Within r2SCAN+D4, zinc-blende BAs (at 6 GPa) is found to have a V/N of 13.0 Å^3/atom. Measurements on BAs (F-43m) at ambient pressure find a volume of 13.63 Å³/atom (diffraction). AlB2-type LuB₂ was studied in r2SCAN, where its V/N equals 11.1 Å^3/atom. Measurements on LuB2 (P6/mmm) find a volume of 11.26 Å³/atom (diffraction). Within PET-MAD-S 1.6 (machine-learned potential), the Ir-Pd-Au-Zn compound Ir₄PdAuZn₆ in No. 139 (+2% uniaxial deformation along [001]) is found to have a V/N of 14.0 Å^3/atom. Within HISS, NiAs-type TiS is found to have a V/N of 14.3 Å^3/atom. As measured, TiS (P63/mmc) has a volume of 15.18 Å³/atom (diffraction). Within MACE-MPA-0 (machine-learned potential), the Rh-Cu-Al compound RhCu₂Al in No. 216 is found to have a V/N of 12.9 Å^3/atom. Li₂Ca₂AsP in No. 115 was studied in PBEsol, where its V/N equals 23.0 Å^3/atom. Within PET-MAD-S 1.6 (machine-learned potential), LaIrAs (lanthanum iridium arsenide) in No. 109 (-1% (100) biaxial strain) is found to have a V/N of 21.9 Å^3/atom. Within MS-PBEl, MoN (molybdenum nitride) in No. 194 (-2.4% (112̄0) biaxial strain) is found to have a V/N of 9.7 Å^3/atom. Measurements on unstrained MoN (P63mc) find a volume of 10.01 Å³/atom (diffraction). Within rigid-ion Morse (force field), ordered Sn₀.₅Si₀.₅O₂ in No. 82 (at 2.5 GPa) is found to have a V/N of 19.1 Å^3/atom. the Y-Ru-Ni-Zn compound Y₂RuNiZn in No. 44 was studied in r2SCAN, where its V/N equals 19.1 Å^3/atom. the Sr-Mg-Ga compound SrMgGa₂ in No. 225 was studied in MACE-MPA-0 (machine-learned potential), where its V/N equals 23.6 Å^3/atom. Al4As3Sb in Pmm2 was studied in GFN1-xTB (tight binding), where its V/N equals 22.5 Å^3/atom. Within r2SCAN, KSnO₃ (potassium tin oxide) in No. 99 is found to have a V/N of 16.5 Å^3/atom. Within r2SCAN+D3(BJ), ZrTiGe (zirconium titanium germanide) in No. 129 is found to have a V/N of 17.8 Å^3/atom. InSb (indium antimonide) (+1.5% (111) biaxial strain) was studied in PET-OMat-S (machine-learned potential), where its V/N equals 37.3 Å^3/atom. Measurements on unstrained InSb (F-43m) find a volume of 33.98 Å³/atom (diffraction). Nb₂Ru₂CN in No. 6 was studied in HISS, where its V/N equals 12.2 Å^3/atom. half-Heusler ZrNiGe in No. 216 (-1.5% (001) biaxial strain) was studied in LDA, where its V/N equals 15.7 Å^3/atom. LaPt₃P (lanthanum platinum phosphide) in No. 99 was studied in vdW-DF2, where its V/N equals 20.7 Å^3/atom. Within LDA, InAl₄PSb₄ in No. 160 is found to have a V/N of 27.6 Å^3/atom. GaP in P63/mmc (at 2 GPa) was studied in mBEEF, where its V/N equals 16.4 Å^3/atom. Measurements on GaP (F-43m) at ambient pressure find a volume of 20.24 Å³/atom (diffraction). Within HSE06+D3(BJ), N2SeS2O2 in C2/c (at 2 GPa) is found to have a V/N of 15.9 Å^3/atom. Within MS-B86bl, the Ti-W-Cu compound Ti₂WCu in No. 225 is found to have a V/N of 15.0 Å^3/atom. Cs2Ag2HfSeS3 in P1 was studied in PBEsol, where its V/N equals 28.5 Å^3/atom. Within HSE06, the Ta-Ir compound TaIr₂ in No. 10 is found to have a V/N of 15.1 Å^3/atom. Within r2SCAN, cubic Na3Sb in Fm-3m (+0.75% biaxial strain in the (001) plane) is found to have a V/N of 25.8 Å^3/atom. As measured, unstrained Na3Sb (P63/mmc) has a volume of 29.48 Å³/atom (diffraction). InAlPAs in No. 25 was studied in LAK, where its V/N equals 25.0 Å^3/atom. V2CSi in Pmn21 was studied in HSEsol+SOC, where its V/N equals 11.0 Å^3/atom. Within MACE-MPA-0 (machine-learned potential), the Sr-Rh-Sn compound SrRhSn in No. 129 (+3% uniaxial deformation along [110]) is found to have a V/N of 27.6 Å^3/atom. Within vdW-DF3-opt2, MgHgI2 in P63/mmc is found to have a V/N of 40.8 Å^3/atom. Nb₃AsN in No. 221 was studied in r2SCAN+D3(BJ)-ATM+SOC, where its V/N equals 14.8 Å^3/atom. Cu2AuIn in P4/mmm was studied in HSE06, where its V/N equals 15.7 Å^3/atom. BaAl₂PtSi (barium aluminum platinum silicide) in No. 107 was studied in PET-OMAD-S (machine-learned potential), where its V/N equals 20.6 Å^3/atom.